Calculated properties

Within DFT (r2SCAN), Ba2ZnO3 (space group Immm) is found to have a volume per atom of 17.0 A^3/atom. In experiments on Ba2ZnO3 (C2/c), the volume is 17.36 Å³/atom (diffraction).
Ag$_3$AsS$_4$ (silver tetrathioarsenate) (space group No. 121) was studied in hybrid DFT (HSE06) (remark: without LO-TO splitting), where its ω$_{max}$(Γ) equals 386 cm^-1.
Within r2SCAN+rVV10, W (space group Im-3m) (-0.5% uniaxial strain along [111]) is found to have a product of resistivity and electron mean free path in the ab plane of 8.621 10⁻¹⁶ Ω m², a ρλ figure of merit for c-axis transport of 8.625 10⁻¹⁶ Ω m², a strain energy E$_s$ of 0.340 meV/atom and a uniaxial stress (tension positive) of -1.631 GPa.
Within DFT (r2SCAN), La$_4$NiPt$_3$Si$_4$ (space group No. 5) (at 1.5 GPa) is found to have a theoretical VBM–CBM gap of 0.00 eV.
AgNCO (space group No. 63) was studied in rVV10 (remark: without LO-TO splitting), where its ω$_{max}$(Γ) equals 2131 cm^-1.
Within PET-MAD-S 1.6 (machine-learned potential), Li2ZnF4 (space group I4/mmm) is found to have a volume per atom of 11.8 A^3/atom.
Within r2SCAN+D4, RbBe$_2$F$_5$ (space group No. 5) (remark: without LO-TO splitting) is found to have an ω$_{max}$(Γ) of 973 cm^-1.
SnBrI$_3$ (space group No. 4) was studied in rVV10, where its shortest Br nearest-neighbour distance equals 2.528 Å and its d$_{max}$ from Br to its first coordination shell equals 2.528 Å.
Ba2Sr3Pd (space group Immm) (-2.4% biaxial strain in the (001) plane) was studied in DFT (r2SCAN) (remark: without LO-TO splitting), where its ω$_{max}$(Γ) equals 152 cm^-1.
Within DFT (r2SCAN), LaAgZn2 (space group R-3m) is found to have an E$_{form}$ of -0.26 eV per atom.
NaMgBi (space group F-43m) was studied in DFT (PBEsol), where its lowest zone-center optical phonon frequency (negative if imaginary) equals 160.5 cm^-1.
Within DFT-LDA, CdI2-type hafnium(IV) sulfide (remark: without LO-TO splitting) is found to have an ω$_{max}$(Γ) of 336 cm^-1. As measured, it has a highest zone-centre phonon of 336 cm⁻¹ (single crystal, Raman scattering).
Within PET-OMat-S (machine-learned potential), RbBa$_2$TaO$_5$ (space group No. 71) (remark: without LO-TO splitting) is found to have an ω$_{max}$(Γ) of 650 cm^-1.
KCd$_2$InTe$_4$ (space group No. 121) was studied in hybrid DFT (HSE06), where its E$_{form}$ equals -0.63 eV per atom.
Within DSH, ordered Cs$_{0.25}$Rb$_{0.25}$Li$_{0.5}$I (space group No. 44) (-1% biaxial strain in the (100) plane) is found to have a theoretical VBM–CBM gap of 6.23 eV.
ordered Mg$_{0.2}$Cd$_{0.8}$O (space group No. 82) was studied in PBEsol0+SOC, where its volume per atom equals 14.8 A^3/atom.